First-principles data

crystal, symmetry, case, measured, functional, mean atomic volume [Å³ per atom]
MnCu5, Cmmm, -, -, r2SCAN, 12.0
ordered BaZn0.5Hg0.5O2, "P2/m, no. 10", -, -, r2SCAN, 23.4
NiAgCu2Al6, "P3m1, no. 156", -, -, HSE03+SOC, 15.2
gamma-MgH2, -, +0.8% uniaxial strain along [010], unstrained MgH2 (P42/mnm): volume 10.27 Å³/atom (diffraction), MACE-MPA-0 (machine-learned potential), 10.1
ScN, "P42/mnm, no. 136", -, ScN (Fm-3m): volume 10.94 Å³/atom (diffraction), HSE06, 14.8
C3H3N7O3, "P-1, no. 2", -0.8% biaxial strain in the (100) plane, "unstrained C3H3N7O3 (P-1): volume 10.86 Å³/atom (150 K, diffraction)", PET-MAD-S 1.6+D3(BJ) (machine-learned potential), 10.6
ScAl3BN5, "R3m, no. 160", -, -, PET-OMAD-S (machine-learned potential), 10.3
IrAlO4, "I41md, no. 109", at 5 GPa, -, SevenNet-0 (machine-learned potential), 9.9
Nb3Ru5Ni4, Pmmm, -, -, HSE06, 13.2
ordered In0.125Ga0.625Al0.25As, "C2, no. 5", at 1.5 GPa, -, r2SCAN, 23.0
USiS, "P4/nmm, no. 129", -, volume 19.59 Å³/atom (diffraction), PET-OMat-S (machine-learned potential), 18.8
Nb6Cr, "C2/m, no. 12", -, -, PBEsol, 16.6